DFT results

Crystal, Space group, Case, Functional, Result, observed
ordered BSe0.5S0.5, R-3m, -, DFT-r2SCAN, calculated minimum direct band gap 3.03 eV, -
Sr2BeCrN4, Cmc2_1, -, DFT-r2SCAN, calculated minimum direct band gap 1.81 eV, -
BaSi3P2Se4, P2_1, -, DFT-HSE06, calculated minimum direct band gap 2.30 eV, -
LuAl3Se6, P622, -, DFT-HSE06, calculated minimum direct band gap 3.69 eV, -
IrSi3As3, R3c, -, DFT-HSE06, calculated minimum direct band gap 1.27 eV, "IrSi3As3 (Cm): smallest direct gap 1.55 eV (powder, diffuse reflectance)"
Gd2NHCl2, Pccm, -, DFT-PBE, calculated minimum direct band gap 2.09 eV, -
AgAuI2, C2/m, -, DFT-HSE06, calculated minimum direct band gap 3.20 eV, -
NaPaO3, Im-3, -, DFT-r2SCAN, calculated minimum direct band gap 3.63 eV, -
LiPbF3, R3c, -, DFT-HSE06, calculated minimum direct band gap 5.67 eV, -
calomel (mercury(I) chloride), -, -, DFT-HSE06, calculated minimum direct band gap 3.94 eV, -
LiAuI2, C2/m, -, DFT-HSE06, calculated minimum direct band gap 3.41 eV, -
ordered Sn0.6Ge0.4O2, P4_2/mnm, -, DFT-r2SCAN, calculated minimum direct band gap 1.73 eV, -
stannic oxide, Imm2, -, DFT-HSE06, calculated minimum direct band gap 2.24 eV; volumetric mass density 7.00 g/cm^3; formation energy with respect to competing phases 143 meV atom⁻¹, "SnO2 (P42/mnm): band gap 3.5 eV (approximate); SnO2 (tetragonal, P42/mnm): density 6.85 g/cm³ (298 K)"
Te18Cl2, C2, -, r2SCAN+D4, calculated minimum direct band gap 0.63 eV, -
Cs2As4O7, C2, -, DFT-HSE06, calculated minimum direct band gap 4.83 eV, -
thallium(I) fluoride, Fm-3m, ISPIN = 1, r2SCAN+U, calculated minimum direct band gap 2.38 eV, -